[optB88-vdW] 3R-WS2 [R3m], ε_biax = +2% in the (10-10) plane, all other strains zero: calculated energy gap = 1.03 eV; vs expt.: unstrained WS2 (3R, R3m): optical gap 2.07 eV
[PBEsol] ZrTi2N3 [P-3m1]: calculated energy gap = 0.00 eV
[rev-vdW-DF2] WMoP2I2 [Pmc2_1], -1% [001] uniaxial strain: calculated energy gap = 0.00 eV
[LDA] cubic SrSnO3 [Pm-3m], pressurized to 5 GPa: calculated energy gap = 2.00 eV; vs expt.: SrSnO3 (orthorhombic, Pnma) at ambient pressure: optical gap 3.88 eV (powder, UV-Vis reflectance)
[r²SCAN+rVV10] ordered MoS0.75Te1.25 [Cm], -2.25% [100] uniaxial strain: calculated energy gap = 0.22 eV
[r2SCAN] Sn2GePb [Pmm2]: calculated energy gap = 0.00 eV
[PBE] Ni3Cu4 [C2/m], +1% [010] uniaxial strain: calculated energy gap = 0.00 eV
[HSE06] CdTe [P63/mmc]: calculated energy gap = 0.00 eV; vs expt.: CdTe (F-43m): band gap 1.45 eV (298 K)
[SCAN] ordered Si0.5Ge0.25Sn0.25 [R3m], shear strain of +1.5% between the [11-20] and [0001] directions (remark: doubtful: so small a gap may close between the k-points): calculated energy gap = 0.04 eV
[HSE03] Hf3ZrO8 [P-4m2], at 12 GPa: calculated energy gap = 5.73 eV
[GW (G₀W₀@PBE)] Li2BiNbO6 [R3]: calculated energy gap = 2.67 eV
[HSE06@PBE] InGaAl2Sb4 [Cm]: calculated energy gap = 1.07 eV
[HSE06] NaAgO [R3m]: calculated energy gap = 0.00 eV
[vdW-DF-C09] ordered NbS1.5Se0.5 [P-3m1], P-3m1 site ordering, fraction of unlike pairs = 5%: calculated energy gap = 0.00 eV
[PBE0] BaCaHf2O6 [P4/mmm], at 5 GPa: calculated energy gap = 6.02 eV
[GLLB-SC] Sr2SnTiO6 [I4/m]: calculated energy gap = 5.34 eV
[HSE06@PBE] Nb2O5 [Pbam]: calculated energy gap = 4.43 eV; vs expt.: Nb2O5 (phase not stated): band gap 3.4 eV (approximate)
[HSE06] ordered PbS0.875Se0.125 [P2/m], biaxial ε∥ = +0.75%, (001) plane: calculated energy gap = 0.83 eV
[PBE] Ru4Pb3Si [R3], lattice parameters set to Ru4Ge3Si values: calculated energy gap = 0.00 eV
[r2SCAN] C15 ZrMo2, +0.8% [110] uniaxial strain: calculated energy gap = 0.00 eV; vs expt.: unstrained ZrMo2 (Laves, Fd-3m): band gap 0 eV (a metal, no gap)
[PBE+D3] Te [P4/mmm]: calculated energy gap = 0.00 eV; vs expt.: Te (P3121): band gap 0.33 eV
[HSE06] InBSb2 [P-4m2]: calculated energy gap = 0.00 eV
[GW (G₀W₀@PBE)] MoSSe [P-6m2], biaxial ε∥ = +3.6%, (0001) plane (remark: doubtful): calculated energy gap = 0.78 eV; vs expt.: MoSSe (Janus 1H monolayer, P3m1): optical gap 1.75 eV (monolayer, 77 K, photoluminescence)
[GLLB-SC] ordered Cd0.5Mg0.5Cl2, two-dimensional crystal, +1.6% in-plane biaxial strain: calculated energy gap = 6.74 eV